| compound | symmetry | system | method | remark | result | measured |
|---|---|---|---|---|---|---|
| V12Al3C8 | P63/mcm | (0001) surface | GGA-PBEsol | - | surface energy 2.5 J/m² | - |
| Bi2Se2S | Pnma | - | the study of doping limits (r2SCAN+rVV10, against HSE06's band edges) | - | n-type doping limit below the conduction-band bottom -0.02 eV; p-type doping limit above the valence-band top 0.24 eV; higher doping limit 0.24 eV | - |
| Ni6AlTe2 | I4mm | hydrogen interstitial (H_i) | r²SCAN | - | binding energy of one added H atom -0.12 eV; volume that one added H atom takes up 1.3 Å³; change of the cell's net moment with one H atom added 0.00 μB | - |
| DyMo4Tc2Se8 | P-1 | - | r²SCAN | - | volume 20 Å³ per atom | - |
| Y3Cu2Ga | P-3m1 | - | r²SCAN | - | net moment 0.0 μB per atom | - |
| Zn2TiON2(110) surface | Cmc21 | - | r2SCAN+rVV10 | - | surface energy 1.8 J/m² | - |
| KCuSe4 | P212121 | - | HSE | - | calculated band gap 1.7 eV | - |
| Pd5B(11-1) surface | P21/c | - | RPBE | - | surface energy 1.2 J/m² | - |
| Pb3Fe2Te2O12 | Cc | - | HSE | - | energy of formation -1.3 eV per atom | - |
| cubic antiperovskite Ca3SbN | - | - | an optimally tuned hybrid (PBE-based) | - | tuned share of exact exchange at short range 19.4 %; spread of the Wannier function that it's tuned on 1.83 Å² | - |
| Tl3NbO4 | P63 | - | r²SCAN | - | bulk modulus 5 GPa | - |
| CrRh5 | C2/m | - | r²SCAN | - | bulk modulus 239 GPa | - |
| K6CdTe4 | P63mc | - | HSE | - | calculated band gap 2.4 eV | band gap 2.51 eV (powder, optical) |
| VAlB | Cmcm | - | r²SCAN | the magnetic order is undecided | net moment 0.1 μB per atom | - |
| Bi3AsS6 | P21/m | - | r2SCAN+rVV10 | - | density 5.78 g/cm³; energy above competing phases 70 meV/atom; cohesive energy 3.21 eV/atom | - |
| HfNb6Mo2(40-1) surface | C2/m | - | r²SCAN | - | work function 3.8 eV | - |
| BeP2(103) surface | I41/amd | - | r²SCAN | - | work function 5.2 eV | - |
| Sc3MnC3 | Cmcm | hydrogen interstitial (H_i) | r²SCAN | in a cell of 28 atoms | binding energy of one added H atom 0.66 eV; volume that one added H atom takes up 1.0 Å³ | - |
| Li2Cu3Ga | R-3m | - | r²SCAN | - | energy of formation -0.2 eV per atom | - |
| V5O12 | P21/c | - | r2SCAN+U | - | calculated band gap once filled with Li 0.91 eV | - |
| Nd3Au3Bi4 | I-43d | - | r2SCAN+rVV10 | - | density-of-states mass of the electrons 0.63 mₑ; density-of-states mass of the holes 7.19 mₑ; electrons' least distance to the next band, among the states near their edge 0.00 eV; electron mass in the lightest direction 0.20 mₑ; electron mass in the heaviest direction 0.20 mₑ; distance from the electrons' edge to the other spin's 0.00 eV | - |
| Fe5Ga3Ge2 | P21 | - | r²SCAN | - | volume 13 Å³ per atom | - |
| Ru4AlGe3 | R3 | (10-11) surface | r²SCAN | - | surface energy 1.9 J/m² | - |
| Nb5Ga13 | Cmmm | - | r²SCAN | - | energy of formation -0.4 eV per atom | - |